Computed values

Experimentally, CuSCN (rhombohedral beta-CuSCN, R3m) has a smallest direct gap of 3.84 eV (film, UV-vis absorption). When rhombohedral β-cuprous thiocyanate is calculated with HSE06, the calculated smallest valence-to-conduction band separation at the same k-point is 3.76 eV.